Calculations on the Cu-Ga-Al compound CuGaAl (space group Fmmm) with SevenNet-l3i5 (machine-learned potential) (remark: doubtful: it relaxed to a cell whose proportions differ from the given one's by over 8%) yield a V/N of 15 Å³ per atom.

Calculations on Si2P2O (space group Cmc21) (+1% (001) biaxial strain) with PBE+D4 yield a reciprocal of the direction-averaged inverse hole effective mass of 0.676 mₑ, a strain energy of 1.288 meV per atom and a half-trace of the in-plane stress tensor (compression negative) of 1.307 GPa.

With GGA-PBEsol, we obtain for trirutile magnesium tantalate (under 16 GPa pressure) a V/N of 11 Å³ per atom. Experiment gives MgTa2O6 (P42/mnm) at ambient pressure a volume of 11.38 Å³/atom (diffraction).

Calculations on calcium titanium tin oxide (Ca2TiSnO6) (space group I4/m) (in the Pb2TiSnO6 lattice) with GGA-PBE yield a calculated direct gap Eg,dir of 2.219 eV.

With r²SCAN, we obtain for the In-Ni-Sn compound In2NiSn (space group Fm-3m) a V/N of 21 Å³ per atom.

With PBEsol+D3, we obtain for CdHgTe2 (space group P3m1) (-3% uniaxial strain along [11-20]) a lowest zone-center optical phonon frequency (negative if imaginary) of 19.41 1/cm.

Calculations on WMo3S6Te2 (space group Imm2) (-1.5% (010) biaxial strain) with PET-OMAD-S+D3(BJ) (machine-learned potential) yield a strain energy of 5.988 meV per atom and a half-trace of the in-plane stress tensor (compression negative) of -3.714 GPa.

With PBE+SOC, we obtain for ZrVN2 (space group P-6m2) (remark: doubtful) an average electron speed at the Fermi level of 3.052 10⁵ m/s.

Calculations on the Co-Ir compound Co3Ir (space group Pmm2) (biaxially strained by +3% in the (001) plane, cell otherwise fixed) with GGA-PBE yield a DOS near EF (about ±0.2 eV) of 1.132 states/eV per atom, a spin polarisation near the Fermi level of -35.54 %, a maximum local spin moment of 1.858 Bohr magnetons and a half-trace of the in-plane stress tensor (compression negative) of 13.44 GPa.

With GGA-PBEsol, we obtain for barium lead titanium oxide (BaPbTi2O6) (space group Pmm2) (+1.6% (010) biaxial strain) a strain energy of 3.228 meV per atom and a half-trace of the in-plane stress tensor (compression negative) of 2.751 GPa.

With GGA-PBEsol, we obtain for mercury thiogallate (space group Ama2) a V/N of 22 Å³ per atom. As measured, HgGa2S4 (I-4) has a volume of 22.21 Å³/atom (diffraction).

With MACE-MPA-0 (machine-learned potential), we obtain for the Ni-Rh compound NiRh2 (space group I4/mmm) a lowest zone-center optical phonon frequency (negative if imaginary) of 137.0 1/cm.

Calculations on NaNbO3 (space group Pm-3m) with MACE-MPA-0 (machine-learned potential) yield a modulus of rigidity (Hill average) of 93.70 GPa, a VRH Young's modulus of 238.6 GPa, a ΔE relative to R-3 of 38.23 meV per atom, a polycrystalline Poisson's ratio ν (Hill average) of 0.273, a vL (polycrystal) of 8.427 km s⁻¹ and a transverse elastic wave velocity in the polycrystal of 4.709 km s⁻¹.

Calculations on gallium aluminum nitride (GaAlN2) (space group P4/mmm) with GGA-PBEsol yield a total energy with respect to the Pm-ordered phase of 10.66 meV per atom.

Calculations on Na3H6TaO7 (space group R3) (+1.6% (0001) biaxial strain) with GGA-PBE (remark: doubtful) yield a reciprocal of the direction-averaged inverse hole effective mass of 5.361 mₑ.

Calculations on CuAu-ordered InGaP2 (-1% (001) biaxial strain) with GFN1-xTB (tight binding) yield a V/N of 24 Å³ per atom.

Calculations on MgSnO2 (space group P4mm) (at 4 GPa) with PBEsol+D3 yield a reciprocal of the direction-averaged inverse hole effective mass of 0.556 mₑ.

Calculations on O1-NiO2 (space group P-3m1) (+1.5% biaxial strain in the (0001) plane) with PBE+D3(BJ) (remark: without LO-TO splitting) yield a highest phonon wavenumber at q = 0 (without LO–TO splitting) of 613 1/cm.

With MACE-MPA-0 (machine-learned potential), we obtain for Zr3CN2 (space group Immm) (under +2.4% shear between [001] and [010]) a strain energy of 3.354 meV per atom and a shear component of the stress tensor of 3.584 GPa.

With GW (G₀W₀@PBE), we obtain for Li2TaAsO6 (space group P4/m) (in the Li2TaNbO6 lattice) a calculated energy band gap of 1.4 eV.

Calculations on barium hafnium oxide (Ba2HfO4) (space group I4/mmm) with optB88-vdW yield a lowest zone-center optical phonon frequency (negative if imaginary) of 90.21 1/cm.

With SevenNet-l3i5 (machine-learned potential), we obtain for KNa2AsO4 (space group I-42m) a bulk modulus of 40 GPa.

With GGA-PBEsol, we obtain for barium strontium manganese oxide (BaSrMn2O6) (space group Fm-3m) (remark: not the ground state) a formation enthalpy of -2.3 eV atom⁻¹.

Calculations on Nb2W2SSe7 (space group Pm) (-1% (001) biaxial strain) with PBE+D3(BJ) yield a V/N of 20 Å³ per atom.